How well do first-principles methods describe C10H6N2O4S (P-1)?

### Volume
| source | value | notes |
|---|---|---|
| expt. | 11.03 Å³/atom | 293 K, diffraction |
| r²SCAN+rVV10 | 10.35 Å³/atom | calculated |